## rhombohedral AuInSn [R-3m], (0001) surface plane, t_film = 15.3 Å
PBEsol results
mean distance to the nearest neighbour: 2.839 Å
distance between the film's outermost nuclei: 13.22 Å
shortest distance between two atoms: 2.809 Å

## monoclinic ZrVNi4 [C2/m]
LDA results
density of states within about 0.2 eV of the Fermi level: 0.610 states/eV per atom

## Ti2SiGe [Pmmm], neutral Ti-on-Si antisite, 32-atom cell
PBE results
mean outward shift of the defect site's first shell of neighbours: -0.008 Å
largest shift of a host atom: 0.173 Å

## CdI2-type vanadium ditelluride, free-standing 2D crystal, layer count 3
r²SCAN+rVV10 results
remark: doubtful
work function: 4.8 eV
experimental value: VTe2 (P-3m1): work function 4.7 eV (film, 1 layer, (001) face, 300 K, synchrotron photoemission)

## hexagonal lanthanum oxide, (0001) surface plane, t_film = 12.1 Å
LDA results
theoretical smallest direct gap: 3.999 eV
experimental value: La2O3 (C-form, Ia-3): optical gap 5.6 eV (film, onset of strong absorption, UV absorption edge)

## rhombohedral CdInAlO4 [R3m], (11-20) surface plane, t_film = 5.0 Å
PBE results
ionization potential: 5.5 eV

## antifluorite Be2B [Fm-3m], (111) surface, 10.6 Å film
r²SCAN+D3(BJ) results
density of states within about 0.2 eV of the Fermi level: 0.290 states/eV per atom

## α-SnO [P4/nmm], Al substituting for Sn, under -0.75% of biaxial strain in the (001) plane, 1 in 16
PBE+D3(BJ) results
density of states within about 0.4 eV of the Fermi level: 0.089 states/eV per atom

## trigonal TiSSe [P3m1], free-standing 2D crystal, layer count 2
PBEsol results
density of states within about 0.2 eV of the Fermi level: 0.253 states/eV per atom

## HfMoN2O2 [C2/m], (110) surface, 7.5 Å film
PBEsol results
remark: doubtful: the cells may differ in a second way, such as a distortion that only some of them made, so their differences needn't come from the stated change
theoretical band gap: 1.9 eV

## 1T-platinum diselenide [P-3m1], free-standing 2D crystal, layer count 2
LDA results
ionization potential: 5.0 eV

## orthorhombic GaAl4Sb5 [Imm2], (100) surface plane, t_film = 4.4 Å
SevenNet-l3i5 (machine-learned potential) results
surface energy: 0.4 J/m²

## In4Sb2AsP [P-42m]
r²SCAN results
remark: doubtful: it includes the strain energy of another functional's geometry
energy of mixing from In4Sb3As and In4AsP3 in the P-43m structure: 27.55 meV/atom

## monoclinic PtPdSe4 [P21/c]
HSE06@PBE results
theoretical smallest direct gap: 1.364 eV

## tetragonal NbSe4 [P4/mcc]
PBEsol results
density of states within about 0.4 eV of the Fermi level: 0.276 states/eV per atom

## rhombohedral GdInN2 [R-3m], (11-20) surface plane, t_film = 3.5 Å
HSE06+D3(BJ) results
ionization potential: 4.0 eV